CuAs2 in P21/c by DFT (r2SCAN) -> bulk modulus 76 GPa
mattagamite (CoTe2), compare: elements by DFT-PBEsol -> GGA-PBEsol atomic volume 20.95 A^3/atom, energy of formation ΔEf (GGA-PBEsol) -0.230 eV/atom, PBEsol max. site moment 0.19 μB [experimental value: volume 21.60 Å³/atom (diffraction), formation enthalpy -19.5 kcal/mol (measured at 603-723 K, corrected to 298 K with estimated heat capacity change, emf cell)]
PbCrO4 in I41/amd, (301) slab, spin-restricted by r²SCAN+rVV10 -> γ_surf 0.42 J/m²
Cr2GaN MAX phase, double counting: following, bands: pbesol, kelvin: 600 by PBEsol+DMFT at 600 K, paramagnetic -> band gap of the paramagnetic state from DMFT 0.0 eV, mass enhancement m*/m from DFT+DMFT 2.02, DMFT electronic specific heat coefficient per formula unit 21.9 mJ/(mol K²), largest screened local moment along one axis from paramagnetic DMFT 0.90 μB, maximum root-mean-square z component of the instantaneous local moment in DMFT 2.19 μB
MgGeAs2 in I-42d by r²SCAN+rVV10 -> volume per atom 24.4 A^3/atom
Ba11Fe6O8(AsO4)8 in C2 by DFT (r2SCAN) -> net magnetization 0.00 μB per atom
SrVO3 in P-3m1 by DFT (r2SCAN) -> ΔEf -3.01 eV/atom
BaHgICl in P4/nmm by DFT (r2SCAN) -> ΔEf -1.82 eV/atom